Simulation summary

Q: What does DFT (PBE) give for hexagonal SnSiC₂ [P6₃mc]?
A: The elastic modulus C13 is 54.09 GPa, the elastic modulus C33 is 396.7 GPa and the elastic modulus C44 is 92.09 GPa.

Q: What does DFT (PBEsol) give for rhombohedral Li₂TaNbO₆ [R3]?
A: The unit-cell edge length a is 5.138 Å, the c-axis lattice parameter is 27.58 Å, the density is 6.062 g/cm³ and the average nearest-neighbor distance ⟨dNN⟩ is 1.932 Å.

When unstrained GaSb (F-43m) is measured, the band gap is 0.67 eV.
Q: What does B3LYP give for gallium(III) antimonide-I (+3% uniaxial strain along [110])?
A: The calculated Eg (direct) is 0.625 eV.

Q: What does DFT (PBE) give for SnSi3S8 [C2]?
A: The CBM effective mass is 0.60 m_e.

Q: What does DFT-LDA give for hexagonal WRu [P6̄m2]?
A: The electronic DOS in a window of about ±0.2 eV centered on the Fermi energy is 0.781 states/eV per atom and the average Fermi velocity is 5.283 10⁵ m/s.

Task: estimate the optB86b-vdW result for tetragonal In₂GaPSb₂ [I4̄m2].
Answer: average volume per atom 30.1 Å³ per atom

Task: estimate the GFN1-xTB (tight binding) result for monoclinic MoW₃S₆Se₂ [Cm] (-1.6% uniaxial strain along [001]) (remark: doubtful).
Answer: reciprocal of the direction-averaged inverse hole effective mass 1.429 m_e

Q: What does GFN1-xTB (tight binding) give for tetragonal Pb₄SnSe₅ [I4/mmm] (+1.5% biaxial strain in the (001) plane)?
A: The average volume per atom is 26.0 Å³ per atom.

Q: What does DFT (PBE) give for Sr2Pd4As2SbP [P4mm]?
A: The average volume per atom is 20.7 Å³ per atom.

Task: estimate the PET-OMat-S (machine-learned potential) result for tetragonal RhCuAl₂ [P4/mmm].
Answer: elastic modulus C44 97.99 GPa, Poisson's ratio (Voigt–Reuss–Hill average) 0.336, polycrystalline longitudinal sound velocity 5.672 km/s, speed of sound (shear waves, polycrystal) 2.820 km/s and Debye temperature from elastic constants 396.3 K

Q: What does DFT (PBE) give for tetragonal Cd₂ZnTe₃ [I4̄m2] (at 2 GPa)?
A: The calculated bandgap energy is 0.99 eV.

Q: What does r2SCAN meta-GGA give for tetragonal Cu₃PTe₄ [I4̄2m] (+2% biaxial strain in the (100) plane)?
A: The average volume per atom is 26.0 Å³ per atom.